Compound  Space group  System  lab value  Functional  Remark  Computed band gap [eV]
D022 NbNi3  -  [001] axis strained uniaxially by -1%  -  HSE06 hybrid DFT  -  0.0
Nb2Pd  No. 69  (100) in-plane biaxial strain of +0.5%  -  HSE06 hybrid DFT  -  0.0
Ag2CaSnTe4  No. 121  -  -  HSE06 hybrid DFT  -  1.4
S2SnTe2Ti  No. 156  keeping the ZrSnS2Te2 lattice  -  HSE12s  -  0.0
Ge3N8Si2Sn  No. 166  -  -  HSE06 hybrid DFT  -  2.6
wolframite-type magnesium tungstate  No. 13  (001) in-plane biaxial strain of +1.6%  unstrained MgWO4 (wolframite, monoclinic, P2/c): band gap = 4.06 eV  HSE06 hybrid DFT  -  4.8
CdLiRbSe2  No. 119  -  -  DFT-LDA  -  1.3
Sb4SnTl2Zn  No. 121  -  -  r2SCAN+SOC  -  0.0
NiSiZn  No. 47  -  -  HSE06 hybrid DFT  -  0.0
BiF6Tl  No. 166  -  -  QSGW  -  6.1
As3In7N3Sb  No. 44  [001] axis strained uniaxially by -2.4%  -  HSE06 hybrid DFT  -  0.0
CuLa2Si  No. 25  keeping the La2CuAl lattice  -  HSE06 hybrid DFT  -  0.0
LiAlS2  I-42d  -  -  HSE06 hybrid DFT  -  4.6
KO2Rh  No. 194  -  -  HSE06 hybrid DFT  -  3.2
Ba2CaS4Sr  No. 10  [100] axis strained uniaxially by +0.75%  -  WC  -  2.0
As2BaGeO8  No. 12  -  -  DD-r2SCANH  -  6.8
Ba4S7SeSi2  No. 1  -  -  RS-DDH  -  4.4
Zr4PtZn  Cmmm  -  -  HSE06 hybrid DFT  -  0.0
BaCu2F2S2Sr  No. 99  sheared by +3.6% between the [110] and [001] axes  -  HSE06 hybrid DFT  -  2.9
paramontroseite VO2  Pnma  -2% biaxial strain in the (001) plane  unstrained VO2 (phase not stated): band gap = 0.6 eV (insulating phase)  HSE06 hybrid DFT  doubtful  1.1
omega-zirconium  No. 191  -  band gap = 0 eV (ω, a metal, no gap)  HSE03  -  0.0
CSi3  No. 160  at p = 2.5 GPa  -  HSE06 hybrid DFT  -  0.0
Au4PdSr  No. 216  -  -  WC  -  0.0
KNa2Au3C6  C2/m  -  -  HSE06 hybrid DFT  -  2.4